First-principles data

Task: estimate the r²SCAN result for Tl2RuBr6 in C2/m.
Answer: formation energy from the elements -0.70 eV per atom

Q: What does r²SCAN give for CaCdSn in F-43m?
A: The mean atomic volume is 28.0 A^3/atom.

Q: What does HSE give for TlCuHfTe3 in P21/m?
A: The theoretical electronic band gap is 0.73 eV.

Task: estimate the r2SCAN+D4 result for Bi2Hg3Te6 in P31m.
Answer: theoretical electronic band gap 0.98 eV

Task: estimate the HSE result for BaNd2PtO5 in P4/mbm (remark: 4f levels left out).
Answer: theoretical electronic band gap 3.74 eV

Q: What does r²SCAN give for MgNiO2 in C2/m?
A: The mass density is 5.22 g/cm^3, the decomposition energy ΔEd (compound minus competing phases) is 11 meV atom⁻¹ and the cohesive energy is 5.09 eV per atom.

Task: estimate the r2SCAN+rVV10 result for KPSe2S in Immm.
Answer: formation energy from the elements -0.66 eV per atom

Task: estimate the GGA-PBEsol result for Cs2RbHgF5 in Pmm2.
Answer: mass density 5.17 g/cm^3

Task: estimate the r²SCAN result for TaVW2B6 in I41md.
Answer: mean atomic volume 9.2 A^3/atom

Task: estimate the r2SCAN+D3 result for enargite-type copper selenophosphate.
Answer: mean atomic volume 20.0 A^3/atom
In experiments on it, the volume is 20.39 Å³/atom (diffraction).

Task: estimate the r2SCAN+rVV10 result for MgZr2Br6 in P-3m1 (remark: the crystal is unstable).
Answer: energy required to release solid Br 2.08 eV per atom

Q: What does r2SCAN+rVV10 give for LiBeP in P4/nmm?
A: The mass density is 2.01 g/cm^3, the decomposition energy ΔEd (compound minus competing phases) is -127 meV atom⁻¹ and the cohesive energy is 3.68 eV per atom.
Measurements on LiBeP (P4/nmm) find a density of 1.98 g/cm³ (anti-PbFCl type).